Computed values

CrTh₂N₄ (I4/mmm, #139), (103)-oriented surface, non-spin-polarized by DFT-PBEsol → work function 4.15 eV
Cr₅Te₆ (P3̄1m, #162), (112̄2)-oriented surface by DFT-r2SCAN → work function 4.67 eV
B2 FeRh (Pm3̄m, #221), (211)-oriented surface by DFT-r2SCAN → work function 4.28 eV
Ti2NbTc (Fm-3m), (331) surface by DFT-r2SCAN → work function 3.87 eV
V₆RuTl (Pm3̄, #200), (111)-oriented surface by DFT-r2SCAN → work function 3.98 eV
BaTaO₃ (Pm3̄m, #221), (110)-oriented surface by DFT-PBEsol → work function 3.16 eV
Cr3S4-type Co₃Se₄, (301̄)-oriented surface by DFT-r2SCAN → work function 5.21 eV
Ti2NiB3 (Pmmm), (109) surface, no spin by DFT-r2SCAN → work function 4.47 eV
Cr₄Tc₂NiAl₂B₆ (Cmmm, #65), (010)-oriented surface, non-spin-polarized by DFT-PBEsol → work function 4.80 eV
LaPd5 (P6/mmm), (10-12) surface by DFT-r2SCAN → work function 4.13 eV
NaHgAs (Pnma), (100) surface by DFT-r2SCAN → work function 2.79 eV
Ti₂Mn₃Al (P6₃/mmc, #194), (101̄0)-oriented surface by DFT-r2SCAN → work function 4.24 eV
Zr₃Os₃Si₂B (P6̄2m, #189), (202̄1)-oriented surface by DFT-r2SCAN → work function 4.26 eV
Mn₂Be (I4/mcm, #140), (101)-oriented surface by DFT-r2SCAN → work function 4.15 eV
FeNiP (P6̄2m, #189), (101̄0)-oriented surface by DFT-r2SCAN → work function 4.58 eV
Mn₂RhO₆ (P4₂/mnm, #136), (110)-oriented surface by DFT-r2SCAN → work function 6.86 eV
HfTi₃ (R3̄m, #166), (101̄4)-oriented surface by DFT-r2SCAN → work function 3.17 eV
ErFe₄Si₂ (Pnnm, #58), (121)-oriented surface by DFT-r2SCAN → work function 4.16 eV
PtAlSi (F4̄3m, #216), (110)-oriented surface by DFT-r2SCAN → work function 4.80 eV
Nb₂Fe (I4/mmm, #139), (116)-oriented surface by DFT-r2SCAN → work function 3.83 eV
Mo3Mn (P4/mmm), (118) surface by DFT-r2SCAN → work function 4.13 eV
Co₂Si (I4/mcm, #140), (112)-oriented surface by DFT-r2SCAN → work function 4.56 eV
ScAu₂Zn (Fm3̄m, #225), (211)-oriented surface by DFT-r2SCAN → work function 4.01 eV
Sc₂Mn₃Co (Cmcm, #63), (010)-oriented surface by DFT-r2SCAN → work function 3.52 eV
Ga₂Sb₂S (R3̄m, #166), (101̄7)-oriented surface by r2SCAN+rVV10 → work function 5.43 eV
NbSbS₃ (Pnma, #62), (103)-oriented surface by r2SCAN+rVV10 → work function 4.29 eV
Co₄IrGa₈ (P4/mmm, #123), (110)-oriented surface by DFT-r2SCAN → work function 4.46 eV
IrAl₂ (Fm3̄m, #225), (331)-oriented surface by DFT-r2SCAN → work function 4.45 eV
Heusler Co2MnSb (Fm-3m), (331) surface by DFT-r2SCAN → work function 4.23 eV
MnZn₂ (Fd3̄m, #227), (210)-oriented surface by DFT-r2SCAN → work function 4.21 eV
Sc₂SbSe (Pmmn, #59), (001)-oriented surface by DFT-r2SCAN → work function 3.65 eV
kagome FeSn (P6/mmm, #191), (303̄1)-oriented surface by DFT-r2SCAN → work function 4.29 eV; vs experiment: FeSn (hexagonal kagome (alternating Fe3Sn and Sn2 layers), P6/mmm): work function = 4.1 eV (film, (0001) face, secondary electron cut-off photoemission)